First-principles data

Calculations on CaMgFeH6 in F-43m with r²SCAN yield a lowest optical phonon at the zone centre (negative if imaginary) of 163.0 cm⁻¹. With PBE, we obtain for Ca3HgCu2O6 in P2/m a density of states within about 0.4 eV of the Fermi level of 0.144 states/eV per atom. With LDA, we obtain for Hf2ZrNb3N6 in P3m1 a volume of 10.8 Å³ per atom. Calculations on InGaSTe in Pm (+0.8% isotropic strain within the (001) plane) with PBE (remark: doubtful) yield a hole mass (harmonic mean over directions) of 1.309 m_e. Calculations on AlBN2 in Pmm2 with PBE0@PBE yield a calculated smallest direct gap of 4.542 eV. Calculations on trigonal Te in P3121 with PET-OMat-S+D3(BJ) (machine-learned potential) yield a bulk modulus of 34 GPa. When it is measured, the bulk modulus is 23 GPa (298 K, isothermal). Calculations on a 2D slab of iridium dioxide (IrO2) with LDA yield a lowest optical phonon at the zone centre (negative if imaginary) of 407.8 cm⁻¹. Calculations on cubic disodium molybdate (ε_[001] = +1%, uniaxial) with PET-OMat-S (machine-learned potential) yield a volume of 14.0 Å³ per atom. Experiment gives unstrained Na2MoO4 (Fd-3m) a volume of 13.50 Å³/atom (298 K, diffraction). Calculations on IrMn in Cmmm with r²SCAN (remark: not the ground state) yield a density of states within about 0.2 eV of the Fermi level of 0.921 states/eV per atom, a mean Fermi velocity of 4.591 10⁵ m/s, a spin polarisation near the Fermi level of 2.25 % and a largest spin moment on one atom of 3.763 μB. With rev-vdW-DF2, we obtain for In3GaSe2S2 in P3m1 (+1.5% biaxial strain in the (0001) plane) an energy relative to the unstrained cell of 2.859 meV/atom and a mean in-plane stress, positive in tension of 1.109 GPa. Calculations on a sheet of SnPtS4 with HSE06@PBE yield a calculated smallest direct gap of 2.630 eV. With LDA, we obtain for Y2CdSe4 in Fd-3m (at 1.5 GPa) a hole mass (harmonic mean over directions) of 0.284 m_e. Calculations on WSnSe2Te2 in P3m1 with PBE (remark: doubtful: it includes the strain energy of another functional's geometry) yield a formation energy of -0.07 eV per atom. Calculations on BaSrPt10 in P6/mmm with AM05 (remark: doubtful: it includes the strain energy of another functional's geometry) yield a formation energy of -0.43 eV per atom. With LDA, we obtain for SnHf3O8 in P3m1 (+1.6% biaxial strain in the (0001) plane) a strain normal to the (0001) plane of -2.232 %. With PBE+D3(BJ), we obtain for Na2ClBr in R-3m (+1% isotropic strain within the (10-10) plane) an energy relative to the unstrained cell of 0.647 meV/atom and a mean in-plane stress, positive in tension of 0.436 GPa. Calculations on iridium(IV) selenide (IrSe2) in P-3m1 with PBE+D3(BJ) yield a volume of 19.4 Å³ per atom. In the lab, IrSe2 (Pnma) shows a volume of 19.35 Å³/atom (diffraction). Calculations on Sc3HfCu8 in R3m with PET-OMat-S (machine-learned potential) yield a lowest optical phonon at the zone centre (negative if imaginary) of 50.17 cm⁻¹. With r2SCAN+SOC, we obtain for bismuth telluride chloride (BiTeCl) in P6_3mc (ε_[0001] = +0.75%, uniaxial) a hole mass (harmonic mean over directions) of 0.461 m_e. Calculations on bcc chromium metal with PBEsol yield an elastic Debye temperature of 609.8 K. Measurements on it find a Debye temperature of 610 K. With PBE, we obtain for Sr2PbSnO6 in C2/m a shortest distance from Sn to its first shell of neighbours of 2.091 Å and a longest distance from Sn to its first shell of neighbours of 2.104 Å. Calculations on K6TaNbO16 in C2 (-2% isotropic strain within the (001) plane) with PBE yield a lattice constant a of 10.41 Å, a lattice constant b of 6.762 Å, a lattice constant c of 10.82 Å, a density of 3.371 g/cm³, a mean distance to the nearest neighbour of 1.850 Å and a shortest distance from Ta to its first shell of neighbours of 2.018 Å. With PBEsol, we obtain for Cu in Fm-3m a volume of 11.3 Å³ per atom. When Cu (Fm-3m) is measured, the volume is 11.58 Å³/atom (diffraction). With PBEsol, we obtain for TiSiC2 in P3m1 (remark: without LO-TO splitting) a highest zone-center phonon of 721 cm⁻¹.